Computed values

formula, symmetry, case, theory, remark, result, lab value
SiO2 (010), "Pna2_1, No. 33", thickness t = 10.6 Å, revPBE, -, electron affinity 3.94 eV, "SiO2 (amorphous): electron affinity = 0.9 eV (300 K, approximate)"
MoW2NbS8, "P-6m2, No. 187", "neutral S vacancy (VS) (site 3 of 4), periodic cell with 36 atoms", GFN1-xTB (tight binding), doubtful: it relaxed to a cell whose proportions differ from the given one's by over 8%, density of states within about 0.4 eV of the Fermi level 0.256 states/eV per atom, -
BaSb2, C2/m, "(010) surface, 10.3 Å film", PBE, -, work function 3.35 eV, -
MoTiN2, "P-6m2, No. 187", -, r2SCAN, -, lattice constant a 3.512 Å; lattice constant c 4.267 Å, -
rock-salt CsCl (110), "Fm-3m, No. 225", thickness t = 7.3 Å, HSE06, -, electron affinity 1.17 eV, -
NiCoIrSi6 (100), "I4mm, No. 107", thickness t = 3.8 Å, PBEsol, -, work function 4.66 eV, -
Zn2CdMgO4, "Pm, No. 6", -, PBE+D4, -, theoretical widest gap near the Fermi level 0.787 eV; theoretical gap between filled and empty levels 0.787 eV, -
CuPt-ordered AlInP2, "R3m, No. 160", "substitutional Si impurity at the Al site (SiAl), 1-in-7 replacement", PBEsol, doubtful, net spin moment of the cell 0.395 μB; largest spin moment on one atom 0.021 μB, -
3R-MoSe2, -, -, HSE06@PBE, -, theoretical band gap 1.15 eV, "MoSe2 (3-layer polytype, R3m): optical gap = 1.51 eV (nanostructure, 2 layers, photoluminescence)"
AuLiF6, "R-3, No. 148", -, WC, -, theoretical widest gap near the Fermi level 2.166 eV; theoretical gap between filled and empty levels 2.166 eV, -
Au2Ba (11-20), "P6/mmm, No. 191", thickness t = 4.8 Å, PBEsol, -, work function 3.96 eV, -
Cu5Pt (100), "C2/m, No. 12", thickness t = 10.5 Å, PBEsol, -, surface energy 1.87 J/m², -
NiCu, P4/nmm, "(001) surface, 21.1 Å film", WC, -, net moment 0.00 μB per atom, -
Re2Na2AsP, "P4mm, No. 99", "neutral Re vacancy (VRe), +3% biaxial strain in the (001) plane, 24-atom supercell", r2SCAN, -, density of states within about 0.4 eV of the Fermi level 0.490 states/eV per atom, -
zinc-blende ZnSe (110), -, thickness t = 15.9 Å, PBE+D3, -, ionization potential 5.85 eV, "ionisation energy = 6.82 eV ((110) face, photothreshold)"
Bi2Sb4Se3Te6, "C2/m, No. 12", -, PBE+D3(BJ), -, energy of formation -0.22 eV per atom, -